DFT results

cinnabar (mercury sulfide) by DD-r2SCANH -> calculated smallest valence-to-conduction band gap at the same k-point 2.389 eV; vs observed: band gap 2.0 eV (red form)
In2Al3N5 in R-3m, -1% uniaxial strain along [11-20] by HSE06 -> calculated smallest valence-to-conduction band gap at the same k-point 3.641 eV
rhombohedral Zn6HgS6Se in R3m, #160 by PBEsol -> calculated smallest valence-to-conduction band gap at the same k-point 0.859 eV
AgAuCdSiS4 in I-4 by Hartree-Fock -> calculated smallest valence-to-conduction band gap at the same k-point 8.197 eV
orthorhombic RbLiBr2 in Immm, #71, [100] axis strained uniaxially by +1.5% by AM05 -> calculated smallest valence-to-conduction band gap at the same k-point 4.281 eV
monoclinic magnesium metavanadate in C2/m, #12 by PBEsol -> calculated smallest valence-to-conduction band gap at the same k-point 2.727 eV
Ga6Se5S in P3m1, at 3 GPa by HSE06+D3(BJ) -> calculated smallest valence-to-conduction band gap at the same k-point 1.909 eV
tetragonal K2TaSCl5 in I4mm, #107 by HSE06 -> calculated smallest valence-to-conduction band gap at the same k-point 3.308 eV
tetragonal cadmium chloride in P4_2/mnm, #136 by HSE06 -> calculated smallest valence-to-conduction band gap at the same k-point 3.937 eV; vs observed: CdCl2 (R-3m): band gap 6.4 eV (single crystal, near-normal-incidence reflectance)
orthorhombic RbNaH2I4 in I222, #23 by HSE06 -> calculated smallest valence-to-conduction band gap at the same k-point 4.579 eV, directionally averaged hole effective mass (harmonic mean) 0.869 m_e, G_Hill 2.74 GPa, VRH Young's modulus 7.28 GPa, polycrystalline Poisson's ratio ν (Hill average) 0.329, longitudinal wave velocity of the polycrystalline aggregate 1.775 km s⁻¹
rhombohedral CsLi2Sb in R-3m, #166 by HSE06 -> calculated smallest valence-to-conduction band gap at the same k-point 1.129 eV
PbZn2SeTe2 in Cm by PBEsol -> calculated smallest valence-to-conduction band gap at the same k-point 1.504 eV
tetragonal CdZnSnSe4 in I-4, #82, +1% isotropic strain within the (001) plane by HSEsol -> calculated smallest valence-to-conduction band gap at the same k-point 1.666 eV
monoclinic In2Se2BrI in Cm, #8, in the unit cell of In2Te2BrI by HSE06+D3 -> calculated smallest valence-to-conduction band gap at the same k-point 2.410 eV
trigonal RbLaSnBr6 in P312, #149 by r²SCAN (remark: doubtful: two programs disagree under PBEsol) -> calculated smallest valence-to-conduction band gap at the same k-point 3.441 eV
ZnCdS2 in I-42d by vdW-DF -> calculated smallest valence-to-conduction band gap at the same k-point 1.438 eV
rhombohedral GaAl3N4 in R-3m, #166, -3% isotropic strain within the (0001) plane by HSE06 -> calculated smallest valence-to-conduction band gap at the same k-point 5.716 eV; vs observed: Al0.75Ga0.25N (alloy, wurtzite, P63mc): band gap 5.25 eV (film, 300 K, deep-UV photoluminescence)
Ag2ZnCl4 in I-4 by r2SCAN+SOC -> calculated smallest valence-to-conduction band gap at the same k-point 2.641 eV
Rb3AuC4N4 in R3c, on the lattice of K3AuC4N4 by GW (G₀W₀@r2SCAN) -> calculated smallest valence-to-conduction band gap at the same k-point 6.786 eV
monoclinic RbTlPdF3Br in Pm, #6 by DD-r2SCANH -> calculated smallest valence-to-conduction band gap at the same k-point 4.482 eV
orthorhombic AgCNS, -1% isotropic strain within the (001) plane by M05-2X -> calculated smallest valence-to-conduction band gap at the same k-point 6.064 eV
cubic LiHfPtGa in F-43m, #216 by B1WC -> calculated smallest valence-to-conduction band gap at the same k-point 2.835 eV
elpasolite CLYB by evGW0@PBEsol -> calculated smallest valence-to-conduction band gap at the same k-point 6.726 eV; vs observed: band gap 5.7 eV
CdZn5Te6 in R3m by PBEsol -> calculated smallest valence-to-conduction band gap at the same k-point 0.929 eV
trigonal MgTlBiCl6 in P312, #149 by PBEsol -> calculated smallest valence-to-conduction band gap at the same k-point 3.483 eV
alpha-GeTe in R3m, +3.6% shear strain between [11-20] and [1-100] by HSE06 -> calculated smallest valence-to-conduction band gap at the same k-point 1.097 eV
Tl2SnMg2Te4 in C2/m by HSE06 -> calculated smallest valence-to-conduction band gap at the same k-point 1.610 eV
orthorhombic I3F in Cmc2_1, #36 by rVV10 -> calculated smallest valence-to-conduction band gap at the same k-point 1.103 eV
Ra2ZnF6 in P-3m1, on the lattice of Ba2ZnF6 by DD-PBE0 -> calculated smallest valence-to-conduction band gap at the same k-point 10.49 eV
tetragonal bismuth oxyselenide in I4/mmm, #139, +1% strain along [100], no Poisson relaxation by PBEsol -> calculated smallest valence-to-conduction band gap at the same k-point 1.318 eV
trigonal Sn4TiS4Se6 in P3m1, #156, at 2 GPa by CAM-B3LYP -> calculated smallest valence-to-conduction band gap at the same k-point 3.595 eV
orthorhombic InAlPAs in Pmm2, #25, -3.6% equibiaxial strain in (010), other strain components zero by HSE06 -> calculated smallest valence-to-conduction band gap at the same k-point 1.870 eV